Computed values

- HfVS₄, freestanding sheet, -1.6% in-plane uniaxial strain perpendicular to the shortest lattice vector: PBEsol lattice parameter a 3.399 Å, length of lattice vector b 5.796 Å, mean distance to the closest neighbouring atom 2.396 Å, thickness t measured between outermost atomic centres 2.983 Å, distance from sulfur to the closest atom in its first coordination shell 2.377 Å, longest S–neighbour distance in the first coordination sphere 2.492 Å
- Ru₆Rh₇Co (P3m1, No. 156): PBE lattice parameter a 2.715 Å, length of lattice vector c 30.13 Å, crystallographic density Dx 11.97 g cm⁻³, mean distance to the closest neighbouring atom 2.644 Å, distance from ruthenium to the closest atom in its first coordination shell 2.559 Å, longest Ru–neighbour distance in the first coordination sphere 2.715 Å
- NbMoN₂ (P3m1, No. 156): PBEsol lattice parameter a 3.090 Å, length of lattice vector c 5.945 Å, crystallographic density Dx 7.323 g cm⁻³, mean distance to the closest neighbouring atom 1.954 Å, distance from nitrogen to the closest atom in its first coordination shell 1.932 Å, longest N–neighbour distance in the first coordination sphere 2.070 Å
- VTaGe4 (Pmc21), +1% uniaxial strain along [001]: r2SCAN lattice parameter a 3.436 Å, length of lattice vector b 8.720 Å, length of lattice vector c 6.446 Å, crystallographic density Dx 8.983 g cm⁻³, mean distance to the closest neighbouring atom 2.593 Å, distance from tantalum to the closest atom in its first coordination shell 2.673 Å
- Ga₃P₂N (Cmc2₁, No. 36), +0.8% [001] uniaxial strain: PBEsol lattice parameter a 10.85 Å, length of lattice vector b 6.225 Å, length of lattice vector c 5.953 Å, crystallographic density Dx 4.712 g cm⁻³, mean distance to the closest neighbouring atom 2.098 Å, distance from gallium to the closest atom in its first coordination shell 1.968 Å
- CdZnW₂O₈ (P2, No. 3), +0.8% [001] uniaxial strain: PBE lattice parameter a 4.896 Å, length of lattice vector b 5.948 Å, length of lattice vector c 5.091 Å, crystallographic density Dx 7.545 g cm⁻³, mean distance to the closest neighbouring atom 1.908 Å, distance from tungsten to the closest atom in its first coordination shell 1.802 Å
- Ru4GeSi3 (R3), -1.5% biaxial strain in the (0001) plane: r2SCAN lattice parameter a 6.585 Å, length of lattice vector c 8.373 Å, crystallographic density Dx 8.891 g cm⁻³, mean distance to the closest neighbouring atom 2.385 Å, distance from germanium to the closest atom in its first coordination shell 2.442 Å, longest Ge–neighbour distance in the first coordination sphere 2.943 Å
- La₂WMoN₆ (Pmm2, No. 25), +2.4% [010] uniaxial strain: PBE lattice parameter a 3.893 Å, length of lattice vector b 7.976 Å, crystallographic density Dx 7.734 g cm⁻³, mean distance to the closest neighbouring atom 2.026 Å, distance from nitrogen to the closest atom in its first coordination shell 1.769 Å, longest N–neighbour distance in the first coordination sphere 2.041 Å
- Ga4S3Te3 (C2/m), at 3 GPa: r²SCAN+D3(BJ) lattice parameter a 18.37 Å, length of lattice vector b 3.644 Å, length of lattice vector c 6.667 Å, crystallographic density Dx 5.720 g cm⁻³, mean distance to the closest neighbouring atom 2.452 Å, average distance from the Ga site to the atoms in its nearest-neighbour shell 2.566 Å
- nickel tungstate (NiWO₄) (P2/c, No. 13), +1.2% [100] uniaxial strain: PBE lattice parameter a 4.670 Å, length of lattice vector b 5.687 Å, length of lattice vector c 4.952 Å, crystallographic density Dx 7.740 g cm⁻³, mean distance to the closest neighbouring atom 1.899 Å, distance from nickel to the closest atom in its first coordination shell 2.049 Å [measured: NiWO4 (P2/c): a = 4.6, b = 5.666, c = 4.912 Å (powder X-ray diffraction, on the paper's own axes)]
- W₂MoReS₈ (P3m1, No. 156), -2.4% [112̄0] uniaxial strain: PBE+D3(BJ) lattice parameter a 3.135 Å, length of lattice vector c 24.20 Å, crystallographic density Dx 7.408 g cm⁻³, mean distance to the closest neighbouring atom 2.393 Å, distance from tungsten to the closest atom in its first coordination shell 2.395 Å, longest W–neighbour distance in the first coordination sphere 2.412 Å
- Ni₄GeSi (Pmc2₁, No. 26): PBEsol lattice parameter a 3.742 Å, length of lattice vector b 7.108 Å, length of lattice vector c 4.984 Å, crystallographic density Dx 8.404 g cm⁻³, mean distance to the closest neighbouring atom 2.319 Å
- ReTcB4 (C2/m): PBEsol lattice parameter a 15.70 Å, length of lattice vector b 2.885 Å, length of lattice vector c 4.998 Å, crystallographic density Dx 10.14 g cm⁻³, mean distance to the closest neighbouring atom 1.946 Å, angle β between the conventional lattice vectors a and c 108.6 degrees
- MnCo3Fe8O16 (P-4m2): PBE+U lattice parameter a 6.041 Å, length of lattice vector c 8.549 Å
- NiBrI (R3m), -1.5% biaxial strain in the (0001) plane: PBE+D3(BJ) lattice parameter a 3.727 Å, length of lattice vector c 18.46 Å, crystallographic density Dx 5.957 g cm⁻³, mean distance to the closest neighbouring atom 2.594 Å, distance from iodine to the closest atom in its first coordination shell 2.654 Å, longest I–neighbour distance in the first coordination sphere 2.654 Å
- KLi₆BiO₆ (R3̄m, No. 166): PBE lattice parameter a 8.518 Å, length of lattice vector c 7.378 Å, crystallographic density Dx 4.144 g cm⁻³, mean distance to the closest neighbouring atom 2.058 Å, distance from oxygen to the closest atom in its first coordination shell 1.967 Å, longest O–neighbour distance in the first coordination sphere 2.164 Å [measured: a = 8.416, c = 7.294 Å (experiment)]
- Ti₆AlInC₂ (Pmma, No. 51), +1.5% equibiaxial strain in (100): PBEsol lattice parameter a 5.842 Å, length of lattice vector b 4.233 Å, length of lattice vector c 11.98 Å, crystallographic density Dx 5.079 g cm⁻³, mean distance to the closest neighbouring atom 2.260 Å, distance from aluminum to the closest atom in its first coordination shell 2.922 Å
- Ba₂ZrTiO₆ (Pmm2, No. 25), pressure: 9 GPa: PBEsol lattice parameter a 4.039 Å, length of lattice vector b 7.993 Å, length of lattice vector c 4.068 Å, crystallographic density Dx 6.446 g cm⁻³, mean distance to the closest neighbouring atom 2.117 Å, distance from barium to the closest atom in its first coordination shell 2.778 Å
- Hf2TiVO8 (Pm): PBE lattice parameter a 6.222 Å, length of lattice vector b 3.881 Å, length of lattice vector c 9.238 Å, crystallographic density Dx 4.349 g cm⁻³, mean distance to the closest neighbouring atom 1.876 Å, angle β between the conventional lattice vectors a and c 91.93 degrees
- LaY₃N₄ (Cmmm, No. 65), +2% equibiaxial strain in (001): PBEsol lattice parameter a 7.168 Å, length of lattice vector b 10.12 Å, length of lattice vector c 3.464 Å, crystallographic density Dx 6.103 g cm⁻³, mean distance to the closest neighbouring atom 2.478 Å, distance from nitrogen to the closest atom in its first coordination shell 2.435 Å
- Cu2ZnSnSe4 (I-42m), +4.5% biaxial strain in the (001) plane: PBE lattice parameter a 6.024 Å, length of lattice vector c 10.87 Å, crystallographic density Dx 5.282 g cm⁻³, mean distance to the closest neighbouring atom 2.494 Å, distance from zinc to the closest atom in its first coordination shell 2.544 Å, longest Zn–neighbour distance in the first coordination sphere 2.544 Å [measured: unstrained Cu2ZnSnSe4 (stannite, I-42m): a = 5.688, c = 11.341 Å (300 K), density 5.67 g/cm³ (298 K)]
- Cs₂FI (R3̄m, No. 166), pressure: 3 GPa: PBE lattice parameter a 4.504 Å, length of lattice vector c 24.28 Å, crystallographic density Dx 4.807 g cm⁻³, mean distance to the closest neighbouring atom 3.164 Å, distance from cesium to the closest atom in its first coordination shell 3.008 Å, longest Cs–neighbour distance in the first coordination sphere 3.008 Å
- hieratite (potassium hexafluorosilicate), -1.5% [111] uniaxial strain: PBEsol lattice parameter a 8.073 Å, crystallographic density Dx 2.781 g cm⁻³, mean distance to the closest neighbouring atom 1.958 Å, distance from potassium to the closest atom in its first coordination shell 2.851 Å, longest K–neighbour distance in the first coordination sphere 2.889 Å, mean lateral strain ε_lat 0.452 % [measured: unstrained K2SiF6 (K2PtCl6 type, Fm-3m): a = 8.174 Å; unstrained K2SiF6 (cubic, Fm-3m): density 2.66 g/cm³]
- BiFeO3 (R3m), at 16 GPa: PBEsol lattice parameter a 5.262 Å, length of lattice vector c 6.551 Å, crystallographic density Dx 9.920 g cm⁻³, mean distance to the closest neighbouring atom 1.952 Å, distance from oxygen to the closest atom in its first coordination shell 1.858 Å, longest O–neighbour distance in the first coordination sphere 1.889 Å [measured: BiFeO3 (R3c) at ambient pressure: density 8.38 g/cm³ (bulk)]
- alpha-tin monoxide, -1.6% equibiaxial strain in (001): PBE+D3(BJ) lattice parameter a 3.776 Å, length of lattice vector c 4.793 Å, crystallographic density Dx 6.546 g cm⁻³, mean distance to the closest neighbouring atom 2.228 Å, distance from tin to the closest atom in its first coordination shell 2.228 Å, longest Sn–neighbour distance in the first coordination sphere 2.228 Å [measured: unstrained SnO (P4/nmm): a = 3.8, c = 4.84 Å, density 6.3 g/cm³]
- CuAu-ordered Ga2PAs (P-4m2), +1% uniaxial strain along [001]: PBEsol lattice parameter a 3.911 Å, length of lattice vector c 5.601 Å, crystallographic density Dx 4.756 g cm⁻³, mean distance to the closest neighbouring atom 2.391 Å, distance from gallium to the closest atom in its first coordination shell 2.376 Å, longest Ga–neighbour distance in the first coordination sphere 2.435 Å
- cubic cesium zirconium iodide: PBEsol lattice parameter a 11.52 Å, crystallographic density Dx 4.854 g cm⁻³, mean distance to the closest neighbouring atom 3.119 Å, distance from iodine to the closest atom in its first coordination shell 2.846 Å, longest I–neighbour distance in the first coordination sphere 2.846 Å [measured: a = 11.613 Å (K2PtCl6 type)]
- Au₁₀CdSn (C2, No. 5), -1.5% equibiaxial strain in (001): PBEsol lattice parameter a 9.849 Å, length of lattice vector b 5.068 Å, length of lattice vector c 8.825 Å, crystallographic density Dx 17.24 g cm⁻³, mean distance to the closest neighbouring atom 2.875 Å, distance from cadmium to the closest atom in its first coordination shell 2.878 Å
- orthorhombic ZnSiN2 (Pna21), +1.5% uniaxial strain along [100]: PBEsol lattice parameter a 5.319 Å, length of lattice vector b 6.209 Å, length of lattice vector c 5.019 Å, crystallographic density Dx 4.868 g cm⁻³, mean distance to the closest neighbouring atom 1.818 Å, distance from zinc to the closest atom in its first coordination shell 2.022 Å [measured: ZnSiN2 (Pna21): a = 5.246, b = 6.28, c = 5.022 Å (powder XRD, on the paper's own axes)]
- NaLiAu₂Ge₂ (Imm2, No. 44): r2SCAN lattice parameter a 4.318 Å, length of lattice vector b 6.924 Å, length of lattice vector c 7.605 Å, crystallographic density Dx 8.313 g cm⁻³, mean distance to the closest neighbouring atom 2.675 Å, distance from lithium to the closest atom in its first coordination shell 2.991 Å
- NiFe (P4mm, No. 99): PBE lattice parameter a 2.505 Å, length of lattice vector c 14.42 Å, crystallographic density Dx 8.411 g cm⁻³, mean distance to the closest neighbouring atom 2.505 Å, distance from iron to the closest atom in its first coordination shell 2.505 Å, longest Fe–neighbour distance in the first coordination sphere 2.608 Å [measured: NiFe (tetrataenite, P4/mmm): density 8.275 g/cm³ (calculated from cell)]
- monoclinic Li₂MnO₃, +1.5% equibiaxial strain in (001): LDA lattice parameter a 4.905 Å, length of lattice vector b 8.481 Å, length of lattice vector c 4.886 Å, crystallographic density Dx 4.060 g cm⁻³, mean distance to the closest neighbouring atom 1.923 Å, distance from oxygen to the closest atom in its first coordination shell 1.879 Å [measured: Li2MnO3 (C2/m): a = 4.937, b = 8.532, c = 5.03 Å (diffraction, on the paper's own axes); unstrained Li2MnO3 (monoclinic, C2/m): density 3.9 g/cm³]